Q: What does DFT-r2SCAN give for SrCuAs (space group P6_3/mmc, No. 194) (remark: without LO-TO splitting)?
A: The highest zone-center phonon is 199 cm-1.

Task: estimate the r²SCAN + spin-orbit coupling result for positive charge carriers (holes) in ZnSc2Se4 (space group Fd-3m, No. 227) (remark: The undoped crystal's own electrons and holes change the coefficient by 10 μV/K or more up to 10¹⁸ per cm³ at 600 K and up to 10¹⁹ at 900 K, and the second set's often at heavier doping and lower temperature too. Those values, of which some even have their sign reversed, hang on the gap, and on giving electrons and holes the same relaxation time. r2SCAN usually makes a gap too narrow. HSE06 gives these bands a gap of 0.85 eV).
Answer: Seebeck coefficient at 300 K (doping 1e+18 per cm³) 472 μV/K, Seebeck coefficient at 300 K (doping 1e+19 per cm³) 277 μV/K, Seebeck coefficient at 300 K (doping 1e+20 per cm³) 110 μV/K and Seebeck coefficient at 300 K (doping 1e+21 per cm³) 32 μV/K

Task: estimate the DFT-HSE06 result for Li2B4O7 (LTB) (space group I4_1cd, No. 110).
Answer: electronic permittivity 2.47, refractive index 1.57, birefringence 0.055, reflectance below the gap 0.049 and electronic polarisability 9.15 Å³ per formula unit
Experimentally, it has a refractive index of 1.5422 (at 1100 nm, along c, 293 K) and a size of the birefringence of 0.055 (at 1014 nm).

Task: estimate the DFT-r2SCAN result for Ca5ZnO6 (space group C2/m, No. 12).
Answer: rms displacement along one axis at 0 K (Ca) 0.044 Å, rms displacement along one axis at 0 K (Zn) 0.059 Å and rms displacement along one axis at 0 K (O) 0.060 Å

Q: What does DFT-r2SCAN give for YTiSbO6 (space group P-31c, No. 163) (T/K = 300)?
A: The lattice thermal conductivity is 8.1 W/(m K), the isotopically pure lattice thermal conductivity is 8.1 W/(m K), the lattice thermal conductivity in 100 nm grains is 5.3 W/(m K), the lattice thermal diffusivity is 3.3 mm²/s, the isochoric heat capacity is 2.47 MJ/(m³ K) and the heat capacity weighted anharmonic linewidth percent of frequency is 1.7.

Q: What does HSE06 + spin-orbit coupling give for positive charge carriers (holes) in β-sodium disulfide (space group P6_3/mmc, No. 194)?
A: The Seebeck coefficient at 300 K (doping 1e+18 per cm³) is 652 μV/K, the Seebeck coefficient at 300 K (doping 1e+19 per cm³) is 455 μV/K, the Seebeck coefficient at 300 K (doping 1e+20 per cm³) is 270 μV/K and the Seebeck coefficient at 300 K (doping 1e+21 per cm³) is 120 μV/K.

Task: estimate the r²SCAN+U result for NiTi2O5 (space group Cmcm, No. 63) (T/K = 600).
Answer: lattice thermal conductivity within one 100 nm grain (a) 3.9 W/(m K), lattice thermal conductivity within one 100 nm grain (b) 3.2 W/(m K) and lattice thermal conductivity within one 100 nm grain (c) 3.1 W/(m K)

Task: estimate the DFT-r2SCAN result for BaTe3O7 (space group P2_1/c, No. 14) (remark: without LO-TO splitting).
Answer: highest zone-center phonon 787 cm-1

Task: estimate the r²SCAN+U result for Ca2CoWO6 (space group P2_1/c, No. 14) (remark: without LO-TO splitting).
Answer: highest zone-center phonon 820 cm-1
Experiment gives Ca2CoWO6 (P21/c) a highest zone-centre phonon of 825 cm⁻¹ (powder, Raman).

Q: What does r²SCAN + spin-orbit coupling give for electron transport in As2Te2S (space group P-1, No. 2) (remark: The undoped crystal's own electrons and holes change the coefficient by 10 μV/K or more up to 10¹⁸ per cm³ at 600 K and up to 10¹⁹ at 900 K, and the second set's often at heavier doping and lower temperature too. Those values hang on the gap, and on giving electrons and holes the same relaxation time. r2SCAN usually makes a gap too narrow. HSE06 gives these bands a gap of 0.74 eV)?
A: The Seebeck coefficient at 600 K (doping 1e+18 per cm³) is -366 μV/K, the Seebeck coefficient at 600 K (doping 1e+19 per cm³) is -376 μV/K, the Seebeck coefficient at 600 K (doping 1e+20 per cm³) is -202 μV/K and the Seebeck coefficient at 600 K (doping 1e+21 per cm³) is -47 μV/K.

Task: estimate the r²SCAN+rVV10 result for RhSeF (space group C2/m, No. 12).
Answer: rms displacement at 298 K (F, a) 0.120 Å, rms displacement at 298 K (F, b) 0.102 Å and rms displacement at 298 K (F, c) 0.098 Å

Q: What does DFT-r2SCAN give for Be2(BO3)F (space group R-3c, No. 167)?
A: The static dielectric constant is 4.1.

Task: estimate the DFT-r2SCAN result for monoclinic barium orthotitanate (T/K = 300).
Answer: median free path (heat carriers) 13 nm, median speed (heat carriers) 2.1 km/s and median lifetime (heat carriers) 5.6 ps

Task: estimate the DFT-r2SCAN result for KMoO2(PO4) (space group Fddd).
Answer: highest polar longitudinal frequency 1202 cm-1

Q: What does r²SCAN+U and HSE06 give for La2FeSbO7 (space group Imma)?
A: The highest polar longitudinal frequency is 691 cm-1.

Task: estimate the DFT-r2SCAN result for ordered Mg0.5Zn0.5S (space group P-4m2, No. 115).
Answer: elastic constant (C11) 114 GPa, elastic constant (C12) 32.8 GPa, elastic constant (C13) 57.7 GPa, elastic constant (C33) 91.7 GPa, elastic constant (C44) 36.3 GPa and elastic constant (C66) 14.7 GPa